Calculated properties

We ran r2SCAN on GaAs and found that its a-axis length is 5.666 Å, its density ρ is 5.280 g/cm³, its mean nearest-neighbor separation is 2.454 Å and its average nearest-neighbor distance around As (CN = 4) is 2.454 Å. In the lab, it shows a = 5.653 Å (300 K, bulk) and a density of 5.35 g/cm³ (zincblende, 300 K). We ran HISS on YCo2NiB in P4/mmm (same cell size and shape as YRh2NiB) (remark: doubtful) and found that its lowest Γ-point phonon frequency excluding acoustic modes (imaginary reported as negative) is 56.93 cm⁻¹. When PtCu3 in Cmmm is calculated with PBEsol, the isotropic aggregate VS is 2.303 km s⁻¹ and the θD^el is 332.4 K. When LiO in P-62m is calculated with HSE06, the calculated smallest valence-to-conduction band gap at the same k-point is 5.110 eV. In the lab, LiO (P63/mmc) shows an optical gap of 3.0 eV (powder, 295 K, UV/Vis diffuse reflectance). When SrMgPd2 in R-3m is calculated with r2SCAN+SOC, the average DOS within approximately ±0.2 eV of the Fermi level is 0.404 states/eV per atom and the mean magnitude of the group velocity on the Fermi surface is 5.953 10⁵ m/s. We ran MACE-MPA-0 (machine-learned potential) on HfZr2SiO8 in P-42m and found that its VRH shear modulus G is 82.59 GPa, its Hill-averaged Young's modulus is 222.0 GPa, its elastic stiffness constant C11 is 376.8 GPa, its elastic stiffness constant C12 is 165.7 GPa, its elastic stiffness constant C13 is 166.1 GPa and its elastic stiffness constant C33 is 385.4 GPa. We ran B3PW91 on Tl2PdHgCl6 in C2/m (+3% shear deformation between [001] and [010]) and found that its calculated energy band gap is 3.2 eV. We ran r2SCAN on ordered Zr0.5Ti1.5C in Pm and found that its formation energy per atom is -0.7 eV per atom. When Mg2SiO4 in P-3m1 is calculated with HSE06, the calculated energy band gap is 6.7 eV. When Mg2SiO4 (forsterite, olivine, Pnma) is measured, the band gap is 8.8 eV (approximate). We ran OFR2 on Hf2RuN3 in I4/mmm and found that its average volume per atom is 11 Å^3/atom. When SOCl2 in P21/m is calculated with r2SCAN+D3(BJ), the density ρ is 2.032 g/cm³, the mean nearest-neighbor separation is 1.774 Å, the a-axis length is 4.324 Å, the lattice constant c is 4.385 Å, the lattice parameter β (conventional cell) is 94.67 degrees and the avg. 1NN shell distance (Cl site) is 2.108 Å. We ran PET-OMAD-S (machine-learned potential) on TaTiAu8 in Cmmm and found that its VRH shear modulus G is 30.82 GPa, its Hill-averaged Young's modulus is 86.99 GPa, its VRH Poisson's ratio is 0.411, its vL (polycrystal) is 3.390 km s⁻¹, its isotropic aggregate VS is 1.316 km s⁻¹ and its θD^el is 173.3 K.